Computed values

corundum-type rhodium(III) oxide by rev-vdW-DF2 -> calculated bandgap energy 0.61 eV [observed: optical gap = 1.22 eV (Rh2O3-I, corundum, indirect, weak transition near 830 nm, reflectance)]
Ag8GeS6 (space group Pna21) by r²SCAN+rVV10 -> calculated bandgap energy 0.90 eV [observed: band gap = 1.39 eV (single crystal, photocurrent quantum yield spectra)]
Na6Si3OS8 (space group P2_1/c) by LAK -> calculated bandgap energy 4.30 eV [observed: Na6Si3OS8 (monoclinic): band gap = 3.57 eV]
CsYCdSe3 (cesium yttrium cadmium selenide) (space group Cmcm), at the r2SCAN+rVV10 geometry by r²SCAN+rVV10's gap plus its shift to 300 K, by r²SCAN's harmonic phonons, and in part a learned potential's expansion of a structure that it relaxed and DFT didn't -> calculated bandgap energy 2.46 eV [observed: optical gap = 2.54 eV (for light along the 11.1 Å axis, at an unstated temperature, by optical absorption, on a single crystal)]
Eu3In2P4 (europium indium phosphide) (space group Pnnm), at the r2SCAN+rVV10 geometry by HSE -> calculated bandgap energy 0.26 eV [observed: band gap = 0.5 eV (approximate, from Eg/2kT fit over 130-300 K, resistivity vs temperature)]
potassium hexaboride (space group Pm-3m) by DFT-LDA -> calculated bandgap energy 0.00 eV
KInS2 (potassium indium sulfide) (space group C2/c) by r²SCAN0 -> calculated bandgap energy 4.25 eV
skutterudite CeFe4P12, at the r²SCAN equilibrium geometry by HSE -> calculated bandgap energy 1.16 eV [observed: band gap = 0.15 eV (optical spectroscopy)]
Tb4GaSbS9 (space group Aea2), at the r²SCAN equilibrium geometry by PBE0 (remark: 4f levels left out) -> calculated bandgap energy 3.81 eV [observed: band gap = 2.44 eV (orthorhombic)]
BaGa2Si2O8 (space group C2/c) by r²SCANh -> calculated bandgap energy 5.76 eV
CoP2 (space group P21/c) by PBE0 -> calculated bandgap energy 1.18 eV [observed: band gap = 0.34 eV (powder, temperature dependence of resistivity)]
defect stannite HgIn2Te4, at the r2SCAN+rVV10 geometry by PBE0 -> calculated bandgap energy 1.78 eV [observed: band gap = 0.9 eV (defect stannite, single crystal, 300 K, direct, E perpendicular to c, electroreflectance)]